Calculated properties

## Ag<sub>2</sub>BrCl<sub>3</sub>Na<sub>2</sub> (No. 25), neutral Na<sub>Ag</sub> defect (next to 6 Cl), (001) biaxial strain ε = +2.4% (indexed on the ordered crystal's axes), 32 atoms per cell
HSE06@PBE results
calculated widest gap near the Fermi level: 3.716 eV
calculated gap between filled and empty levels: 3.716 eV

## TiGeSi2O8 (Immm)
HSEsol results
calculated widest gap near the Fermi level: 3.402 eV
calculated gap between filled and empty levels: 3.402 eV

## Ga<sub>3</sub>N<sub>4</sub>Y (No. 215), neutral Ga<sub>Y</sub> defect, periodic cell with 32 atoms
DFT (LDA) results
calculated widest gap near the Fermi level: 1.304 eV
calculated gap between filled and empty levels: 1.304 eV

## PdSnTh (No. 216), Zr<sub>Th</sub> defect, 1/8 substitution
PBE0 results
calculated widest gap near the Fermi level: 1.208 eV
calculated gap between filled and empty levels: 1.208 eV

## AlInN<sub>2</sub> (No. 156), S<sub>N</sub> defect (next to 4 In), 6.25% S doping
DFT (r2SCAN) results
calculated widest gap near the Fermi level: 0.858 eV
calculated gap between filled and empty levels: 0.000 eV
measured: Al0.5In0.5N (alloy, wurtzite, P63mc): optical gap = 2.56 eV (film, sputtered on sapphire, degenerate n-type 10^20-10^21 cm-3, Burstein-Moss shifted)

## GaIn<sub>3</sub>O<sub>6</sub> (No. 146), Ge<sub>Ga</sub> defect, 1/4 substitution
DFT-PBEsol results
calculated widest gap near the Fermi level: 1.111 eV
calculated gap between filled and empty levels: 0.000 eV

## BiSbSeTe<sub>2</sub>, neutral Se<sub>Sb</sub> defect in a sheet, periodic cell with 20 atoms
hybrid DFT (HSE06) results
remark: doubtful: a missing or small moment may come from starting with too little spin, or none
calculated widest gap near the Fermi level: 0.382 eV
calculated gap between filled and empty levels: 0.000 eV
net spin moment of the cell: 0.000 μB
largest spin moment on one atom: 0.000 μB

## Li<sub>3</sub>PS<sub>2</sub>Se<sub>2</sub> (No. 113), neutral V<sub>S</sub> defect, periodic cell with 32 atoms
HSE06@PBE results
calculated widest gap near the Fermi level: 2.832 eV
calculated gap between filled and empty levels: 2.832 eV

## trirutile MgO<sub>6</sub>Ta<sub>2</sub>, Nb<sub>Ta</sub> defect, 1/8 substitution
PBEsol+U results
calculated widest gap near the Fermi level: 2.552 eV
calculated gap between filled and empty levels: 2.552 eV
measured: MgO6Ta2 (P42/mnm): optical gap = 4.28 eV (at an unstated temperature, from the absorption edge in transmission, on a single crystal)

## GeSi7 (Amm2), In substituting for Ge, 1 in 4
SCAN results
calculated widest gap near the Fermi level: 0.315 eV
calculated gap between filled and empty levels: 0.000 eV

## Al4Te2SeS, two-dimensional (2D) nanosheet
rSCAN results
calculated widest gap near the Fermi level: 1.559 eV
calculated gap between filled and empty levels: 1.559 eV

## AlGaB4N6 (Pm)
hybrid DFT (HSE06) results
calculated widest gap near the Fermi level: 4.135 eV
calculated gap between filled and empty levels: 4.135 eV

## O<sub>2</sub>Ti(B) (No. 12), neutral V<sub>O</sub> defect (site 2 of 4), periodic cell with 36 atoms
DFT (r2SCAN) results
calculated widest gap near the Fermi level: 2.889 eV
calculated gap between filled and empty levels: 0.145 eV
measured: TiO2 (TiO2 (B), C2/m): band gap = 3.0 eV (n-type)

## S<sub>6</sub>Se<sub>4</sub>W<sub>5</sub> (No. 8), neutral V<sub>S</sub> defect (site 5 of 6), periodic cell with 30 atoms
HSE06@PBE results
calculated widest gap near the Fermi level: 1.146 eV
calculated gap between filled and empty levels: 1.146 eV

## CdSe<sub>2</sub>Zn (No. 115), neutral Zn<sub>Cd</sub> defect, periodic cell with 32 atoms
HSE06@PBE results
calculated widest gap near the Fermi level: 1.746 eV
calculated gap between filled and empty levels: 1.746 eV
measured: undoped CdSe2Zn (alloy, F-43m): band gap = 2.1 eV (experimental value quoted from Adachi's 2009 compilation)

## ScAlN2 (P3m1), C substituting for N (site 2 of 6), 1 in 18
DFT-PBEsol results
calculated widest gap near the Fermi level: 1.863 eV
calculated gap between filled and empty levels: 0.000 eV

## CdSe<sub>3</sub>TeZn<sub>3</sub> (No. 25)
HSE06@PBE results
calculated widest gap near the Fermi level: 1.515 eV
calculated gap between filled and empty levels: 1.515 eV

## CdMgSe<sub>2</sub> (No. 122), Sb<sub>Se</sub> defect, 1/16 substitution
PBE0 results
remark: doubtful
calculated widest gap near the Fermi level: 1.159 eV
net spin moment of the cell: 1 μB
largest spin moment on one atom: 0.309 μB

## ScPb2TaO6 (Amm2), neutral O vacancy (next to 1 Ta), 30-atom cell
PBE0 results
calculated widest gap near the Fermi level: 1.877 eV
calculated gap between filled and empty levels: 1.693 eV

## MoS<sub>2</sub>, neutral V<sub>Mo</sub> defect in a sheet, 36-atom simulation cell, biaxially strained in-plane by +1.5%
GFN1-xTB (tight binding) results
calculated widest gap near the Fermi level: 0.992 eV
calculated gap between filled and empty levels: 0.453 eV

## O<sub>4</sub>SiTi (No. 65), neutral V<sub>Si</sub> defect, periodic cell with 24 atoms
hybrid DFT (HSE06) results
calculated widest gap near the Fermi level: 1.725 eV
calculated gap between filled and empty levels: 0.466 eV
net spin moment of the cell: 4 μB
largest spin moment on one atom: 0.911 μB

## Ga<sub>2</sub>InN<sub>4</sub>Y (No. 82), Pb<sub>Y</sub> defect, 1/4 substitution
hybrid DFT (HSE06) results
remark: doubtful
calculated widest gap near the Fermi level: 1.177 eV
net spin moment of the cell: 0.500 μB
largest spin moment on one atom: 0.078 μB

## Cl<sub>4</sub>K<sub>2</sub>Pt (No. 123), Sb<sub>Pt</sub> defect, 16.7% Sb doping
HSE06@PBE results
remark: doubtful
calculated widest gap near the Fermi level: 1.732 eV
calculated gap between filled and empty levels: 1.732 eV
net spin moment of the cell: 1 μB
largest spin moment on one atom: 0.305 μB

## S<sub>2</sub>Se<sub>2</sub>SiSn (No. 5), Cl<sub>Se</sub> defect, 25% Cl doping
hybrid DFT (HSE06) results
calculated widest gap near the Fermi level: 0.883 eV
calculated gap between filled and empty levels: 0.814 eV
net spin moment of the cell: 1 μB
largest spin moment on one atom: 0.168 μB